DFT results

Within HSEsol, hcp Ru (No. 194) is found to have an elastic stiffness coefficient c33 of 799 GPa, an elastic stiffness coefficient c44 of 235 GPa and an elastic stiffness coefficient c66 of 242 GPa. Measurements on it find a C33 of 624.2 GPa (hcp, single crystal, 298 K, adiabatic), a C44 of 180.6 GPa (hexagonal, single crystal, 298 K) and a C66 of 191.3 GPa (hcp, single crystal, 173 K).
delafossite CrO2Pd was studied in DFT-LDA, where its elastic stiffness coefficient c33 equals 629 GPa, its elastic stiffness coefficient c44 equals 60.4 GPa and its elastic stiffness coefficient c66 equals 45.3 GPa.
Within vdW-DF-cx, K2Ca(CO3)2 (R-3m) is found to have an elastic stiffness coefficient c33 of 49.4 GPa, an elastic stiffness coefficient c44 of 12.0 GPa and an elastic stiffness coefficient c66 of 41.8 GPa.
Within vdW-DF3-opt2, B2 CoAl (Pm-3m) is found to have an elastic stiffness coefficient c33 of 314 GPa, an elastic stiffness coefficient c44 of 144 GPa and an elastic stiffness coefficient c66 of 144 GPa.
Within revPBE, diaspore (AlHO2) is found to have an elastic stiffness coefficient c33 of 215 GPa, an elastic stiffness coefficient c44 of 87.1 GPa and an elastic stiffness coefficient c66 of 112 GPa.
BaTiSi3O9 (P-6c2) was studied in MS2, where its elastic stiffness coefficient c33 equals 219 GPa, its elastic stiffness coefficient c44 equals 58.6 GPa and its elastic stiffness coefficient c66 equals 62.7 GPa.
Within revPBE, AlZr3 (No. 221) is found to have an elastic stiffness coefficient c33 of 143 GPa, an elastic stiffness coefficient c44 of 72.2 GPa and an elastic stiffness coefficient c66 of 72.2 GPa.
Within vdW-DF3-opt2, chalcopyrite As2SnZn is found to have an elastic stiffness coefficient c33 of 85.1 GPa, an elastic stiffness coefficient c44 of 40.7 GPa and an elastic stiffness coefficient c66 of 40.9 GPa.
rutile MgF2 (P42/mnm) was studied in AM05, where its elastic stiffness coefficient c33 equals 192 GPa, its elastic stiffness coefficient c44 equals 51.2 GPa and its elastic stiffness coefficient c66 equals 89.1 GPa. Measurements on it find a C33 of 204.9 GPa (single crystal, 300 K), a C44 of 56.64 GPa (single crystal, 300 K) and a C66 of 96 GPa (single crystal).
Within OFR2, hexagonal CrH (No. 194) is found to have an elastic stiffness coefficient c33 of 497 GPa, an elastic stiffness coefficient c44 of 199 GPa and an elastic stiffness coefficient c66 of 135 GPa.
Within GGA-PBEsol, CsCl-type FeTi is found to have an elastic stiffness coefficient c33 of 418 GPa, an elastic stiffness coefficient c44 of 78.2 GPa and an elastic stiffness coefficient c66 of 78.2 GPa. Measurements on FeTi (Pm-3m) find a C44 of 74.9 GPa (B2 (CsCl type), ultrasonic resonance and velocity).
NiO (Fm-3m) was studied in vdW-DF2, where its elastic stiffness coefficient c33 equals 280 GPa, its elastic stiffness coefficient c44 equals 67.6 GPa and its elastic stiffness coefficient c66 equals 67.6 GPa. Experimentally, NiO (Fm-3m) has a C44 of 105 GPa (298 K, ultrasonic).